Computed values

Formula  Space group  Method  Remark  Result  lab value
tetragonal Zr3Te (100) contact to cubic C (100)  -  r²SCAN+rVV10 with HSE06 band edges  this method failed a lab check: a barrier's change between two metals on one substrate  Schottky barrier to the conduction band 3.99 eV; Schottky barrier to the valence band 1.32 eV  -
InGaAs (In content 50%)/In0.8125Al0.0625Ga0.125As heterostructure, pseudomorphic on InP(001)  -  HSE06 with spin–orbit coupling  -  conduction band offset Ec(In0.8125Al0.0625Ga0.125As) − Ec(In0.5Ga0.5As) -0.0788 eV; valence band offset Ev(In0.5Ga0.5As) − Ev(In0.8125Al0.0625Ga0.125As) -0.0512 eV; calculated bandgap of In0.5Ga0.5As 0.652 eV; calculated bandgap of In0.8125Al0.0625Ga0.125As 0.522 eV  -
Ta2BiY2LaO12  No. 13  r²SCAN  -  density 7.60 g/cm^3; signed distance to the hull of all other phases (positive above) 13 meV atom⁻¹; cohesive energy 6.67 eV atom⁻¹  -
SO2  No. 41  r²SCAN+rVV10  -  shear modulus G 6 GPa; E 16 GPa  -
GaAs/Ge heterostructure, pseudomorphic on GaAs(110)  -  HSE06 with spin–orbit coupling  this method failed a lab check: barrier for electrons  conduction band offset Ec(Ge) − Ec(GaAs) -0.0105 eV  the interface of Ge with GaAs: conduction band offset = 0.27 eV (in size)
hexagonal Ti5Si3 (10-10) on an orthorhombic ZnSiN2 (010) substrate  -  r²SCAN+rVV10  this method failed a lab check: work of separation  work of separation per unit area 3.09 J/m²  -
ordered In0.8Ga0.2N  No. 4  HSE  -  calculated minimum direct band gap 1.05 eV; calculated SOC-corrected band gap 1.05 eV  In0.8Ga0.2N (alloy, P63mc): band gap = 0.98 eV (film, 10 K, photoluminescence)
cubic Al (111) on a cubic K2Te (111) substrate, coincidence cell 2  -  r²SCAN+rVV10  -  shortest interatomic distance across the interface 3.24 angstrom; interface dipole (ID) 2.34 eV  -
Pd (111)/HfO2 (210) (polar orthorhombic hafnia structure)  -  r²SCAN+rVV10 with HSE06 band edges  -  Schottky barrier to the conduction band 3.39 eV  -
Fm-3m TiC(100) on Fm-3m TiN(100)  -  r²SCAN+rVV10  -  work of separation per unit area 4.03 J/m²; shortest interatomic distance across the interface 2.10 angstrom; contact potential difference V_CPD 1.72 eV  -
W (110) [Im-3m] on an orthorhombic Pd3B (001) substrate  -  r²SCAN+rVV10  -  work of separation per unit area 4.37 J/m²; shortest interatomic distance across the interface 2.17 angstrom; contact potential difference V_CPD 0.0205 eV  -
cubic BaF2 (110) on an orthorhombic GeF2 (011) substrate  -  r²SCAN+rVV10  -  work of separation per unit area 0.564 J/m²; shortest interatomic distance across the interface 1.91 angstrom; interface dipole (ID) -1.56 eV  -